DFT results

When cubic ZnSe ((001) in-plane biaxial strain of +1.5%, no out-of-plane cell relaxation) is calculated with DFT-PBEsol, the CBM effective mass is 0.09 m0. Experimentally, unstrained ZnSe (zincblende, F-43m) has an electron mass of 0.14 m_e (300 K).

We ran DFT-PBE on zinc-blende CdTe (+1.2% (001) biaxial strain) and found that its CBM effective mass is 0.05 m0. Experimentally, unstrained CdTe (F-43m) has an electron mass of 0.096 m_e (298 K, density-of-states).

We ran DFT-PBEsol on Cu4IBr3 (P-43m) and found that its CBM effective mass is 0.13 m0.

We ran PBE+D4 on magnesite (MgCO3) (R-3c) (+1% biaxial strain in the (0001) plane, other dimensions held) and found that its CBM effective mass is 1.13 m0.

We ran DFT (LDA) on ScInN2 (P4/mmm) (1 + 1 superlattice) (remark: doubtful) and found that its CBM effective mass is 0.31 m0.

When zinc-blende SiC (uniaxially strained by -1% along [001]) is calculated with DFT-PBE, the CBM effective mass is 0.30 m0. In experiments on unstrained SiC (zincblende, F-43m), the electron mass is 0.31 m_e.

When cubic BP is calculated with LDA (VWN), the CBM effective mass is 0.31 m0. As measured, BP (F-43m) has an electron mass of 0.67 m_e (zincblende, 300 K).

We ran GFN1-xTB (tight binding) on GeSi3 (P3m1) (+0.8% biaxial strain in the (0001) plane) and found that its CBM effective mass is 0.31 m0.

When CdAs$_{2}$ (I4$_{1}$22, tetragonal) is calculated with WC (remark: doubtful: the gap is so narrow that the bands may be inverted), the CBM effective mass is 0.20 m0. When it is measured, the electron mass is 0.2 m_e.

We ran DFT-PBEsol on GeC (R$\bar{3}$m, rhombohedral) (uniaxially strained by +1% along [1$\bar{1}$00]) (remark: doubtful) and found that its CBM effective mass is 0.29 m0.

We ran DFT-PBEsol on rutile SnO2 (P42/mnm) and found that its CBM effective mass is 0.17 m0. Experimentally, it has an electron mass of 0.24 m_e (rutile).

We ran DFT-r2SCAN on zinc-blende AlP (F-43m) (at 0.5 GPa) and found that its CBM effective mass is 0.32 m0.

When CdPbS$_{2}$ (P$\bar{4}$m2, tetragonal) is calculated with DFT (LDA), the CBM effective mass is 0.34 m0.

We ran optB86b-vdW on rock-salt SrSe (Fm-3m) (-0.75% uniaxial strain along [001]) (remark: doubtful) and found that its CBM effective mass is 0.38 m0.

We ran DFT-PBEsol on Sr$_{2}$ZnN$_{2}$ (I4/mmm, tetragonal) (+2.25% (001) biaxial strain) and found that its CBM effective mass is 0.32 m0.

When ordered AlP$_{0.5}$Sb$_{0.5}$ (P$\bar{4}$m2, tetragonal) (uniaxially strained by -0.75% along [001]) is calculated with DFT-PBEsol (remark: doubtful), the CBM effective mass is 0.20 m0.

We ran DFT-PBEsol on ZnTe (F$\bar{4}$3m, cubic) and found that its CBM effective mass is 0.09 m0. Experiment gives it an electron mass of 0.12 m_e (cubic (Td), single crystal).

We ran revPBE on GaBNP (P3m1, trigonal) (+3% (0001) biaxial strain) and found that its CBM effective mass is 0.23 m0.

When cubic BN ((111) in-plane biaxial strain of +1%, no out-of-plane cell relaxation) is calculated with DFT-r2SCAN, the CBM effective mass is 0.38 m0.

We ran WC on zinc-blende InP (F-43m) and found that its CBM effective mass is 0.06 m0. As measured, it has an electron mass of 0.077 m_e (conductivity).

We ran DFT (LDA) on TiOS (P2$_{1}$3, cubic) and found that its CBM effective mass is 1.01 m0.

We ran DFT-PBEsol on cubic BaF$_{2}$ (ε = +3% along [110], all other strain components zero) and found that its CBM effective mass is 0.49 m0.

When GaAl$_{2}$N$_{3}$ (I4/mmm, tetragonal) (uniaxially strained by +1% along [100]) is calculated with DFT-PBEsol, the CBM effective mass is 0.45 m0.

When wurtzite ZnS (P6$_{3}$mc, hexagonal) is calculated with DFT-PBEsol, the CBM effective mass is 0.17 m0. When it is measured, the electron mass is 0.28 m_e (experimental value quoted from Madelung's 1992 compilation).